CuSeO3 (P-1, no. 2), at p = 8 GPa
functional: r2SCAN+D3(BJ)
remark: not the ground state
volume: 11 Å³ per atom
experiment: CuSeO3 (P21/c) at ambient pressure: volume 13.36 Å³/atom (diffraction)

Mg3SnO (Pm-3m)
functional: PET-OMAD-S (machine-learned potential)
volume: 16 Å³ per atom

YInSiGeO7 (P1, no. 1)
functional: HSE06
volume: 13 Å³ per atom

PbSn2HgTe4 (P2/m, no. 10)
functional: LDA
volume: 30 Å³ per atom